crystal & space group & system & method & remark & result & experiment \\
\hline
In$_{6}$P$_{3}$As$_{2}$Sb & P$\bar{4}$m2, #115 & - & DFT-r2SCAN & - & mean atomic volume 28 Å^3/atom & - \\
Sc2InAlN4 & Pmmm & at 5 GPa & DFT-PBEsol & doubtful & ε$_{s}$ 75 & - \\
IrNi$_{3}$Si$_{4}$ & Pm, #6 & - & GFN1-xTB (tight binding) & doubtful: it relaxed to a cell whose proportions differ from the given one's by over 8% & bulk modulus K 111 GPa & - \\
Cu$_{4}$SnP$_{10}$ & R3m, #160 & - & HSEsol & - & calculated energy gap 0.8 eV & - \\
NiMn2Se4 & Fd-3m & - & SevenNet-l3i5 (machine-learned potential) & without LO-TO splitting & top zone-centre optical mode 344 cm^-1 & - \\
Ba$_{4}$ZrTiSn$_{2}$O$_{12}$ & I4/mmm, #139 & +2% equibiaxial strain in (100) & PET-OMAD-S+D3(BJ) (machine-learned potential) & - & strain energy per atom 10.65 meV per atom; ⟨σ$_{∥}$⟩ (tension positive) 6.103 GPa & - \\
Ba2BiTaO6 & P4/mmm & at 8 GPa & DFT (LDA) & - & density of states N(E) averaged over approximately E$_{F}$ ± 0.2 eV 0.115 states/eV per atom & - \\
LuTaO$_{4}$ & Cmmm, #65 & - & DFT-PBEsol & - & minimum optical phonon frequency ω$_{min}$ at the Γ point (imaginary modes negative) -63.50 cm^-1; relative permittivity ε$_{r}$ (electronic contribution, averaged over directions) 5.073; long-wavelength refractive index n$_{∞}$ averaged over polarisation directions 2.252 & LuTaO4 (M'-type fergusonite, P2/a, P2/c): electronic permittivity 4.18 (ceramic, 300 K, infrared reflectivity fit) \\
HfSiC$_{2}$ & P3m1, #156 & +3% equibiaxial strain in (0001) & PET-MAD-S 1.6 (machine-learned potential) & - & mean atomic volume 14 Å^3/atom & - \\
KLaTi2O6 & P4/mmm & +3% biaxial strain in the (100) plane & DFT (LDA) & - & mean atomic volume 12 Å^3/atom & - \\
LiSnO3 & P4mm & - & DFT-r2SCAN & - & density of states N(E) averaged over approximately E$_{F}$ ± 0.2 eV 0.662 states/eV per atom & - \\
MnZnZrO$_{4}$ & P4$_{3}$22, #95 & - & PBE+U & - & enthalpy of formation -2.7 eV/atom & - \\
SiGa & Fm$\bar{3}$m, #225 & - & DFT-PBEsol & - & enthalpy of formation 0.3 eV/atom & - \\
In$_{2}$HfGeO$_{7}$ & Cm, #8 & - & DFT-PBEsol & - & average distance from the Ge site to its 4 nearest neighbors 1.767 Å & - \\
In$_{3}$AlP$_{4}$ & Cm, #8 & under uniaxial strain of -0.8% in the [001] direction & PBE+D3 & - & calculated E$_{g}$^dir 1.114 eV & In3AlP4 (alloy, P63mc): band gap 2.05 eV (nanostructure, 300 K, cathodoluminescence) \\
WSe$_{3}$ & P4/ncc, #130 & - & r2SCAN+D3(BJ) & - & enthalpy of formation -0.1 eV/atom & - \\